Simulation summary

compound & symmetry & case & theory & result & experimental value \\
\hline
ordered GeS0.25Se0.25Te0.5 & Pm & shear strain of +3.38% between the [100] and [010] directions & DFT (PBE) & computed band gap 0.3 eV & - \\
ordered Ga0.4Al0.6As0.6Sb0.4 & R3m & (11-20) plane strained biaxially by +3% & LAK & computed band gap 0.0 eV & - \\
ZnPdP4 & Pc & -3% uniaxial deformation along [001], cell otherwise fixed & DFT (PBEsol) & mean distance to the nearest neighbour 2.232 Å; shortest distance from P to its first shell of neighbours 2.185 Å; longest distance from P to its first shell of neighbours 2.405 Å & - \\
CoCaNaF6 & C2/c & - & PBE+U & magnetic moment 0.4 μB/atom & - \\
wurtzite InN & P63mc & - & DFT (PBE) & lowest optical phonon at the zone centre (negative if imaginary) 83.78 cm⁻¹ & - \\
wurtzite GaAs & P63mc & +3.6% uniaxial strain along [0001] & GFN1-xTB (tight binding) & volume 25 Å³/atom & unstrained GaAs (F-43m): volume 22.59 Å³/atom (diffraction) \\
VHfO4 & P4/mmm & under 3 GPa & DFT (PBEsol) & change in volume -1.075 % & - \\
TiO2 & Fm-3m & using the ZrO2 cell parameters & DFT (r2SCAN) & hole mass (harmonic mean over directions) 0.574 m_e & unstrained TiO2 (anatase, I41/amd): hole mass 0.8 m_e (298 K) \\
BiMgK & P4/nmm & shear strain of +1.5% between the [100] and [001] directions & PET-OMAD-S (machine-learned potential) & energy relative to the unstrained cell 0.216 meV/atom; shear stress 0.145 GPa & - \\
CoAg2Cu & Pmm2 & -3% biaxial strain in the (001) plane & EAM (force field) & volume 14 Å³/atom & - \\
CoCO3 & R-3c & -1.5% uniaxial deformation along [0001] & hybrid DFT (HSE06) & computed band gap 4.6 eV & - \\
MoCd2SiO6 & Fm-3m & - & DFT (LDA) & magnetic moment 0.1 μB/atom & - \\